First-principles data

## monoclinic GaInSe₃ in C2/m, #12, mercury incorporated on the gallium sublattice (Hg_Ga), 1 in 6
optB86b-vdW results
remark: doubtful: the moment doesn't fit the electron count, so bands are partly filled on this k-mesh
calculated largest energy gap near the Fermi level: 0.344 eV
calculated HOMO-LUMO energy gap ΔE_HL: 0.000 eV

## tetragonal BiCuPd₆ in P4/mmm, #123, neutral palladium vacancy (V_Pd) (next to 4 Cu and 8 Pd), 32-atom cell
r²SCAN results
mean density of states in a window of roughly ±0.4 eV centred on E_F: 0.818 states/eV per atom

## Mg3PtAl3Ge2 in P-62m
PBEsol results
heat of formation: -0.47 eV/atom

## trigonal VZr₂CN₂ in P3m1, #156, neutral carbon vacancy (Vac_C), 24-atom cell
HSE06 results
remark: doubtful
total magnetization of the cell: 0.326 μB
highest spin moment of any atom: 1.915 μB

## orthorhombic AgRb₂Br₃Cl in Amm2, #38, neutral silver vacancy (V_Ag), 28-atom cell
PBEsol results
mean density of states in a window of roughly ±0.4 eV centred on E_F: 0.431 states/eV per atom

## tetragonal AgAuSc in P4/nmm, #129, (100) slab, 7.0 Å film
optB88-vdW results
E_vac − E_F: 4.00 eV

## orthorhombic Nb₁₀SeO₃ in Amm2, #38
r2SCAN+D3(BJ) results
mean atomic volume: 16.0 Å³ per atom

## Y8SiTe3Se3 in R-3m
TM results
mean density of states in a window of roughly ±0.4 eV centred on E_F: 0.458 states/eV per atom

## LiNbO3-type MgTiO3 in R3c, As substituting for Ti, 1 in 8
r²SCAN results
remark: doubtful: two programs disagree under PBEsol
substitution energy: 7.21 eV

## double perovskite CdBa₂TeO₆, (110) slab, 8.8 Å film
HSE06 results
calculated minimum vertical band gap: 2.454 eV
measured: bulk CdBa2TeO6 (I4/m): band gap = 3.3 eV (powder, diffuse reflectance)

## monoclinic AlPt₅ in C2/m, #12, (100) slab, 22.9 Å film
HSE06 results
mean density of states in a window of roughly ±0.2 eV centred on E_F: 0.564 states/eV per atom

## orthorhombic FeMnGe in Pmmn, #59, (010) slab, 3.8 Å film
mBEEF results
highest spin moment of any atom: 3.999 μB

## CaPd4In2Sn in R-3m, neutral Ca-on-In antisite, 32-atom cell
HSE12s results
mean density of states in a window of roughly ±0.4 eV centred on E_F: 0.271 states/eV per atom

## rhombohedral Au₃Ni₈Sc in R3m, #160
HSE06 results
mean density of states in a window of roughly ±0.4 eV centred on E_F: 0.594 states/eV per atom

## cubic Sn₂Ni in Fm3̄m, #225, neutral tin self-interstitial (Snᵢ), 24-atom cell
HSE06 results
remark: doubtful
mean density of states in a window of roughly ±0.4 eV centred on E_F: 0.405 states/eV per atom

## orthorhombic Au₂Pd₂Ni₃La₂ in Fmm2, #42
r²SCAN results
mean atomic volume: 17.7 Å³ per atom